Computed values

Compound & Symmetry & System & Method & Remark & Computed VBM–CBM gap [eV] & measured \\
\hline
Sn2SSe3 & Pm & sheet, 1 layer & HSE06@PBE & - & 1.42 & - \\
β-GaSe & P63/mmc & - & rev-vdW-DF2 & - & 0.72 & band gap = 2.01 eV (295 K, photoluminescence peak) \\
monoclinic GaAl3As4(010) slab & Cm & 4.0 Å film & HSE06@PBE & - & 2.69 & bulk Ga0.25Al0.75As (alloy, F-43m): band gap = 2.0 eV (300 K, indirect, Schottky barrier photoresponse) \\
beta-Sn3N4 & P63/m & - & DFT (PBEsol) & doubtful: the gap is so narrow that the bands may be crossed or inverted & 0.12 & Sn3N4 (γ, spinel, Fd-3m): band gap = 1.55 eV \\
orthorhombic Ta2O5(010) slab & Cmmm & 13.1 Å film & DFT (PBE) & - & 0.96 & bulk Ta2O5 (phase not stated): band gap = 3.9 eV \\
orthorhombic MoSeTe & Pmn21 & free-standing 2D crystal, 2 layers & r²SCAN+D3(BJ) & doubtful: the gap is so narrow that the bands may be crossed or inverted & 0.12 & - \\
rhombohedral GaAlAsBi(11-20) slab & R3m & 10.5 Å film & PBE+D4 & - & 0.31 & - \\
tetragonal ZrSiO4 & I-4m2 & - & DFT (PBEsol) & - & 5.02 & ZrSiO4 (amorphous): band gap = 6.0 eV \\
InGaAs2 & Cm & (010) surface, 10.4 Å film & DFT (PBEsol) & - & 0.74 & Ga0.5In0.5As (alloy, F-43m): band gap = 0.72 eV (polycrystal, 300 K, direct, n = 5e16 to 2.5e18 cm-3, photoconductivity) \\
vacancy-ordered double perovskite K2PtBr6(111) slab & - & 12.2 Å film & HSE06@PBE & - & 2.34 & - \\
zinc-blende AlP & - & - & r²SCAN0 & - & 3.17 & band gap = 2.45 eV (zincblende, 298 K, indirect) \\
monoclinic HfPt2Se6 & C2/m & free-standing 2D crystal, 1 layer & DFT (PBE) & - & 0.77 & - \\
orthorhombic Na3Ag2F5(010) slab & Immm & 4.9 Å film & HSE06@PBE & - & 3.57 & - \\
monoclinic Ga2Ge2O7(001) slab & C2/c & 4.6 Å film & HSE06@PBE & - & 4.47 & - \\
PbBr2 & Cmce & sheet, 4 layers & DFT-LDA & - & 2.32 & bulk PbBr2 (Pnma): band gap = 4.1 eV (8 K, two-photon excitation spectroscopy) \\
monoclinic InAlO3 & C2/m & - & PBE0@PBE & - & 5.03 & - \\
SrCaZn4P4 & C2/m & - & HSE06@PBE & - & 1.56 & - \\
trigonal TlGaSeTe & P-3m1 & free-standing 2D crystal, 3 layers & PBE+D3(BJ) & - & 0.00 & - \\
parascandolaite (KMgF3) & - & - & HSEsol & - & 9.50 & - \\
monoclinic TiVTe4 & P2/m & free-standing 2D crystal, 2 layers & PBE+D3(BJ) & - & 0.00 & - \\
tetragonal CdInGaSe4 & I-4 & - & revPBE & - & 1.17 & - \\
orthorhombic Ge2NI & Pmn21 & free-standing 2D crystal, 2 layers & GLLB-SC & - & 1.37 & - \\
β-HfNI & - & free-standing 2D crystal, 2 layers & HSE03 & - & 1.57 & - \\
orthorhombic LaTiSi2(110) slab & Pmn21 & 10.1 Å film & DFT (PBE) & - & 0.00 & - \\
dhcp Al(0001) slab & - & 16.5 Å film & DFT (PBE) & - & 0.00 & bulk Al (Fm-3m): band gap = 0 eV (a metal, no gap) \\
Sr2PH & P3m1 & (11-20) surface, 6.6 Å film & hybrid DFT (HSE06) & - & 1.59 & - \\
rhombohedral In2O3(0001) slab & - & 9.8 Å film & PBE0@PBE & - & 3.35 & bulk In2O3 (corundum type, R-3c): band gap = 3.0 eV (approximate) \\
rock-salt YSb & Fm-3m & (110) surface, 8.7 Å film & optB88-vdW & - & 0.00 & - \\
rhombohedral B2NP(11-20) slab & R3m & 8.7 Å film & HSEsol & - & 1.12 & - \\
Li3LaCSe & P3m1 & (11-20) surface, 6.1 Å film & HSE06@PBE & - & 1.58 & - \\
monoclinic Mo2SeTe3 & P21/m & free-standing 2D crystal, 2 layers & DFT-LDA & - & 0.82 & - \\
Al5InN6 & P31m & (10-10) surface, 9.6 Å film & DFT (PBE) & - & 2.36 & - \\